Simulation summary

Measurements on unstrained GeMn3 (D0_22, I4/mmm) find a saturation moment per atom of 0.23 μB (298 K, composition Mn3.4Ge). When Cu3Au-type GeMn3 ((001) biaxial strain, ε∥ = +2%, ε⊥ = 0) is calculated with DFT (PBEsol), the magnetic moment is 1.29 μ_B/atom.
When MgV2Rh3 (P4/mmm) is calculated with WC, the magnetic moment is 0.00 μ_B/atom.
We ran LDA+U on tetragonal Na3O4U (I4/mmm, tetragonal) and found that its magnetic moment is 0.12 μ_B/atom.
When trigonal AsBaFeO6 (P312, trigonal) is calculated with LDA (VWN) (remark: not the ground state), the magnetic moment is 0.33 μ_B/atom.
We ran DFT (LDA) on orthorhombic vanadium oxymonochloride (Pmmn, orthorhombic) and found that its magnetic moment is 0.67 μ_B/atom.
When triclinic AlInO8Os2 (P-1, triclinic) is calculated with HSEsol, the magnetic moment is 0.17 μ_B/atom.
When Sr4CoAu (P4/mmm) is calculated with DFT (LDA), the magnetic moment is 0.00 μ_B/atom.
We ran DFT (r2SCAN) on hexagonal CoCrN2 (P63mc, hexagonal) (at the lattice parameters of CoMoN2) and found that its magnetic moment is 0.68 μ_B/atom.
We ran DFT (PBEsol) on tetragonal Pd3TiZn2 (P4/mmm, tetragonal) and found that its magnetic moment is 0.04 μ_B/atom.
In experiments on unstrained Co0.25Pt0.75 (Pm-3m), the saturation moment per atom is 0.7 μB. We ran DFT (PBEsol) on cubic CoPt3 (Pm-3m, cubic) ((001)-plane biaxial strain: -1.5%) and found that its magnetic moment is 0.70 μ_B/atom.
When tetragonal Al4CuIr2Mo (P4mm, tetragonal) is calculated with vdW-DF-C09, the magnetic moment is 0.00 μ_B/atom.
We ran DFT (PBEsol) on tetragonal AlCoMn (P4/nmm, tetragonal) and found that its magnetic moment is 0.51 μ_B/atom.
When cubic CaCr4MnSe8 (F-43m, cubic) ([111] axis strained by +1%, remaining dimensions unchanged) is calculated with hybrid DFT (HSE06), the magnetic moment is 1.21 μ_B/atom.
We ran HLE17 on MoNiCuAl (F-43m) and found that its magnetic moment is 0.46 μ_B/atom.
When cubic AlMnPtRh (F-43m, cubic) is calculated with MS0, the magnetic moment is 1.23 μ_B/atom.
We ran DFT (r2SCAN) on tetragonal Gd3OZr (P-4m2, tetragonal) ([001] axis strained uniaxially by -1.5%) and found that its magnetic moment is 0.00 μ_B/atom.
When rhombohedral MoS6V2 (R-3, rhombohedral) (at the lattice parameters of MoSn2S6) is calculated with HISS, the magnetic moment is 0.44 μ_B/atom.
We ran hybrid DFT (HSE06) on cubic Ba2O6RuTl (Fm-3m, cubic) (remark: not the ground state) and found that its magnetic moment is 0.30 μ_B/atom.
We ran r2SCAN0 on Mg3VO4 (P2/c) (-1.2% biaxial strain in the (100) plane) and found that its magnetic moment is 0.00 μ_B/atom.
When hexagonal S2Te2TiV (P-6m2, hexagonal) is calculated with HLE17, the magnetic moment is 0.17 μ_B/atom.
When orthorhombic Co2Fe3Zr (Imm2, orthorhombic) is calculated with r2SCAN-L, the magnetic moment is 1.61 μ_B/atom.
When trigonal SSe7V2W2 (P3m1, trigonal) (at the lattice parameters of W2Mo2SSe7) is calculated with rVV10, the magnetic moment is 0.15 μ_B/atom.
Measurements on unstrained Co2GaMn (L21 full Heusler (Cu2MnAl type), Fm-3m) find a saturation moment per atom of 1.012 μB (magnetometry). When Heusler Co2GaMn (Fm-3m, cubic) ([111] axis strained uniaxially by +3%) is calculated with DFT (LDA), the magnetic moment is 1.01 μ_B/atom.
When rhombohedral I6Na2Ru (R-3, rhombohedral) is calculated with DFT (LDA), the magnetic moment is 0.20 μ_B/atom.